monoclinic Ba4Cu2O3S3 [Cm] by DFT-PBE (remark: doubtful: the gap is so narrow that the bands may be inverted) -> average electron effective mass 0.40 m0
AlN [F-43m], +0.75% biaxial strain in the (111) plane by DFT-PBEsol -> V/N 11 Å³ per atom; vs lab value: unstrained AlN (P63mc): volume = 10.43 Å³/atom (diffraction)
tetragonal Ba2ZrSnO6 [P4/mmm], -1.2% biaxial strain in the (001) plane by mBJ -> direction-averaged hole mass mh (harmonic mean) 1.775 m0
InSe, 2D slab by HSE06@PBE -> calculated electronic band gap 2.4 eV
SiTe3S [Cm] by optB88-vdW -> calculated electronic band gap 0.0 eV
monoclinic MgCdZn2Te4 [Cm], +0.75% biaxial strain in the (001) plane by PET-OMat-S (machine-learned potential) -> V/N 33 Å³ per atom
trigonal KNaGe7 [P3m1] by PET-OMat-S (machine-learned potential) -> formation energy 0.0 eV per atom
triclinic AgAsCl4 [P-1], on the lattice of AgSbCl4 by PBE+D3(BJ) -> density of states N(E) averaged over approximately EF ± 0.2 eV 0.739 states/eV per atom